AuCu3-type Tl3Y (space group Pm-3m) | LDA | volume: 25 Å³/atom; vs measured: volume = 25.63 Å³/atom (diffraction)
Mo2Sn2CGe3 (space group Pmm2) | r2SCAN (remark: doubtful: it relaxed to a cell whose proportions differ from the given one's by over 8%) | lowest optical phonon at the zone centre (negative if imaginary): -68.68 cm⁻¹